First-principles data

triclinic TaNbSb$_2$ [P1], P1-ordered, unlike-pair fraction 69% by PET-OMAD-S (machine-learned potential) => mean atomic volume 20.7 Å3/atom
orthorhombic Bi$_2$MoO$_6$ [Cmce], 4 GPa by DFT (PBEsol) => mean atomic volume 12.8 Å3/atom; vs lab value: Bi2MoO6 (Pca21) at ambient pressure: volume = 13.64 Å³/atom (diffraction)
Ge3Si7 [Imm2], +0.8% biaxial strain in the (001) plane by GFN1-xTB (tight binding) => mean atomic volume 22.8 Å3/atom
GeBi2Te4 [R-3m], -3% biaxial strain in the (0001) plane by rVV10 => mean atomic volume 33.0 Å3/atom; vs lab value: unstrained GeBi2Te4 (R-3m): volume = 29.61 Å³/atom (diffraction)
Ca3Ru2S7 [C2/m], at 1 GPa by DFT (r2SCAN) => mean atomic volume 20.2 Å3/atom
Hg5SSe4 [R3m], +1% uniaxial strain along [0001] by DFT (r2SCAN) => mean atomic volume 29.1 Å3/atom
trigonal Pb$_2$Si$_4$CGe$_5$ [P3m1], 6 GPa by r²SCAN+rVV10 => mean atomic volume 19.6 Å3/atom
monoclinic Pb$_6$SSe$_2$Te$_3$ [C2], under biaxial strain of +2.4% in the (100) plane by DFT (PBE) => mean atomic volume 33.3 Å3/atom